bismuth (Bi), sheet
functional: DFT-r2SCAN
E_vac − E_CBM: 3.5 eV

tetragonal ordered In0.5Ga0.5Se (#123), +4.5% biaxial strain in the (001) plane
functional: SCAN
mean atomic volume: 24 A^3/atom

tetragonal KAgO (#139)
functional: DFT-r2SCAN
mean atomic volume: 22 A^3/atom
observed: volume 22.40 Å³/atom (diffraction)

orthorhombic GaBO2Se (#46)
functional: rSCAN
computed energy gap: 1.3 eV

Mg6CdO7 (R-3m)
functional: MACE-MPA-0 (machine-learned potential)
VRH shear modulus G: 93.82 GPa
Young's modulus (Voigt–Reuss–Hill average): 231.9 GPa
elastic stiffness c11: 284.1 GPa
elastic stiffness c12: 81.08 GPa
elastic stiffness c13: 71.48 GPa
elastic stiffness c33: 301.6 GPa

hexagonal La5Si3 (#193), on the lattice of La5Ge3
functional: DFT-PBEsol
density of states within about 0.4 eV of the Fermi energy: 1.067 states/eV per atom

orthorhombic SnSi5 (#44)
functional: DFT-PBEsol
formation enthalpy: 0.1 eV per atom

monoclinic GeSi2N4 (#6), +0.5% biaxial strain in the (100) plane
functional: GFN1-xTB (tight binding)
remark: doubtful
CBM effective mass: 0.83 mₑ

hexagonal V2InC (#194)
functional: DFT-PBEsol
computed energy gap: 0.0 eV

rock-salt yttrium nitride (#225)
functional: optB86b-vdW
VRH shear modulus G: 126.9 GPa
Young's modulus (Voigt–Reuss–Hill average): 304.0 GPa
elastic stiffness c11: 342.5 GPa
elastic stiffness c12: 80.44 GPa
elastic stiffness c44: 124.2 GPa

tetragonal Sr2Hf2O5Te (#97), at 4 GPa
functional: DFT-r2SCAN
mean atomic volume: 16 A^3/atom

Na4PbO4 (P-1), on the lattice of Na4SnO4
functional: DFT-PBE
computed lowest direct bandgap: 1.418 eV

trigonal AuVTe2 (#164)
functional: DFT-PBE
remark: not the ground state
ρ_calc: 8.732 g/cm³
mean distance to the closest neighbouring atom: 2.853 Å
a-axis lattice constant: 4.316 Å
lattice parameter c: 5.931 Å
average nearest-neighbor distance at the 8-coordinate V site: 2.853 Å

tetragonal Fe2Co2Pt (#107)
functional: MACE-MPA-0 (machine-learned potential)
remark: doubtful: it relaxed to a cell whose proportions differ from the given one's by over 8%
mean atomic volume: 13 A^3/atom

orthorhombic ScCoSi (#62)
functional: DFT-PBEsol
density of states within about 0.4 eV of the Fermi energy: 0.528 states/eV per atom

monoclinic WMo2VTe8 (#6)
functional: PBE+D3(BJ)
mean atomic volume: 24 A^3/atom